| compound | space group | system | theory | remark | result | observed |
|---|---|---|---|---|---|---|
| trigonal ordered Zr0.5Ti0.5Mo2N3 | P-3m1, No. 164 | - | DFT (PBEsol) | - | lattice constant a 2.861 Å; lattice constant c 16.98 Å; density 8.373 g/cm³; mean distance to the nearest neighbour 2.155 Å | - |
| GaAlPAs | P3m1 | -1% biaxial strain in the (0001) plane | DFT (PBEsol) | without LO-TO splitting | highest zone-center phonon 432 cm-1 | - |
| trigonal BaLi2S2 | P-3m1, No. 164 | - | DFT (PBEsol) | - | theoretical band gap 2.63 eV | - |
| D03 triiron aluminide | - | at a pressure of 5 GPa | PET-OMat-S (machine-learned potential) | - | lowest optical phonon at the zone centre (negative if imaginary) 225.9 cm⁻¹ | - |
| monoclinic In6AlAs7 | Cm, No. 8 | - | r2SCAN meta-GGA | - | electron effective mass 0.03 m_e | - |
| hexagonal lithium iodide | P63mc, No. 186 | ε_biax = +2.4% in the (0001) plane | DFT (PBE) | - | lattice constant a 4.675 Å; lattice constant c 7.245 Å; density 3.241 g/cm³; mean distance to the nearest neighbour 2.800 Å; shortest distance from I to its first shell of neighbours 2.800 Å; longest distance from I to its first shell of neighbours 2.822 Å | LiI (P63mc): a = 4.514, c = 7.311 Å (film, X-ray diffraction); unstrained LiI (cubic, Fm-3m): density 4.08 g/cm³ |
| ZrGeTiSiSe8 | I-4m2 | at 10 GPa | DFT (PBEsol) | doubtful | density of states within about 0.4 eV of the Fermi level 0.477 states/eV per atom | - |
| PtSe | P63/mmc | - | SCAN | doubtful | mean Fermi velocity 5.983 10⁵ m/s | - |
| goethite (HFeO2) | - | - | PBEsol+U | - | theoretical smallest direct gap 1.917 eV | - |
| trigonal HfNbCN | P3m1, No. 156 | - | PBE+SOC | - | density of states within about 0.2 eV of the Fermi level 0.172 states/eV per atom; mean Fermi velocity 4.679 10⁵ m/s | - |
| rhombohedral Y2CdP2Br2 | R3m, No. 160 | - | DFT-LDA | - | volume 27.5 Å³/atom | - |
| L12 yttrium trialuminide | - | - | LDA (VWN) | - | density of states within about 0.2 eV of the Fermi level 0.298 states/eV per atom | - |
| rhombohedral TiVO3 | R3c, No. 161 | - | PET-OMat-S (machine-learned potential) | not the ground state | volume 10.9 Å³/atom | - |
| orthorhombic GeSi2 | Imm2, No. 44 | ε_biax = +0.8% in the (001) plane | DFT-LDA | - | energy relative to the unstrained cell 1.344 meV/atom; mean in-plane stress, positive in tension 1.315 GPa | - |
| LaBiCuS4 | I4mm | at 15 GPa | DFT (PBEsol) | - | density of states within about 0.2 eV of the Fermi level 0.135 states/eV per atom | - |
| orthorhombic Hf2CoNi3Si4 | C222, No. 21 | ε_biax = +1.5% in the (001) plane, all other strains zero | SevenNet-0 (machine-learned potential) | - | energy relative to the unstrained cell 7.224 meV/atom; mean in-plane stress, positive in tension 5.503 GPa | - |
| monoclinic PdPt3Ge4 | Pm, No. 6 | ε_biax = +2.25% in the (010) plane, all other strains zero | PET-OMAD-S (machine-learned potential) | - | energy relative to the unstrained cell 15.63 meV/atom; mean in-plane stress, positive in tension 6.573 GPa | - |
| germanium(II) oxide | - | two-dimensional (2D) nanosheet | HSE06@PBE | - | electron affinity 2.57 eV | - |
| AlB2-type niobium diboride | - | ε_biax = -1.2% in the (0001) plane | DFT (PBEsol) | - | volume 9.0 Å³/atom | - |
| GaAlN2 | P3m1 | -2% biaxial strain in the (0001) plane | PET-OMat-S (machine-learned potential) | - | lowest optical phonon at the zone centre (negative if imaginary) 179.5 cm⁻¹ | - |
| trigonal tin ditelluride | P-3m1, No. 164 | with the lattice vectors of PtTe2 | vdW-DF-cx | - | lowest optical phonon at the zone centre (negative if imaginary) 159.5 cm⁻¹ | - |
| orthorhombic ordered W0.5Mo0.5Se3 | Amm2, No. 38 | - | rVV10 | - | volume 25.6 Å³/atom | - |
| marcasite-type RuP2 | Pnnm | -1.5% biaxial strain in the (100) plane | DFT (PBEsol) | without LO-TO splitting | highest zone-center phonon 523 cm-1 | - |
| rock-salt TaC | Fm-3m | - | PET-OMAD-S (machine-learned potential) | without LO-TO splitting | highest zone-center phonon 563 cm-1 | - |